1. TiRh2Al3 (space group Pm, monoclinic): DFT-HSE06 V/N 14.5 Å^3/atom
2. ZnCd3Se4 (space group Amm2, orthorhombic): DFT-PBEsol V/N 28.0 Å^3/atom
3. CdZn2Te3 (space group Cc), +1.5% biaxial strain in the (001) plane: DFT (LDA) V/N 30.0 Å^3/atom
4. P2Se3 (space group P-3m1, trigonal): rVV10 V/N 22.2 Å^3/atom
5. GeSiC2 (space group R3m, rhombohedral), under 20 GPa: r2SCAN+D3(BJ) V/N 10.6 Å^3/atom
6. Ga4BSb5 (space group I-4, tetragonal): HISS V/N 25.8 Å^3/atom
7. InAl3P4 (space group Amm2, orthorhombic): DFT (LDA) V/N 21.1 Å^3/atom
8. CdZn3Se2Te2 (space group Cm, monoclinic), +2.4% (001) biaxial strain: DFT-HSE06 V/N 28.2 Å^3/atom
9. FeCo2Zn (space group Fm-3m, cubic): vdW-DF-cx V/N 11.1 Å^3/atom
10. Ta2NbS6 (space group Cm): HSE06+D3(BJ) V/N 18.2 Å^3/atom
11. Li7Sb (space group P-6m2): r2SCAN+SOC V/N 19.1 Å^3/atom
12. Zr3RhCu2Al3 (space group P-62m, hexagonal): MS2 V/N 16.7 Å^3/atom
13. zinc-blende ZnS (space group F-43m, cubic): SCAN+rVV10 V/N 19.4 Å^3/atom [measured: volume = 19.09 Å³/atom (diffraction)]
14. Y5Mg (space group P-6m2): r2SCAN+SOC V/N 32.2 Å^3/atom
15. Sc3Se2S (space group Cmcm): vdW-DF-C09 V/N 19.2 Å^3/atom
16. zinc-blende HgSe (space group F-43m, cubic), -2% (110) biaxial strain: DFT-HSE06 V/N 29.0 Å^3/atom [measured: unstrained HgSe (F-43m): volume = 28.07 Å³/atom (diffraction)]